Simulation summary

Within DFT (LDA), rhombohedral Tm2Zn17 in R-3m (compare: elements) (remark: 4f levels left out) is found to have a volume in LDA of 14.36 Å³ per atom and a formation energy in LDA of -0.254 eV per atom. In experiments on Tm2Zn17 (R-3m), the volume is 15.91 Å³/atom (diffraction).
orthorhombic AlSrZn4 in Cmmm (compare: mixture) was studied in DFT (LDA), where its volume in LDA equals 17.37 Å³ per atom and its formation energy in LDA equals -0.250 eV per atom.
Within DFT (LDA), NbNi5Ga4 in P63/mmc (compare: mixture) is found to have a volume in LDA of 12.04 Å³ per atom and a formation energy in LDA of -0.426 eV per atom.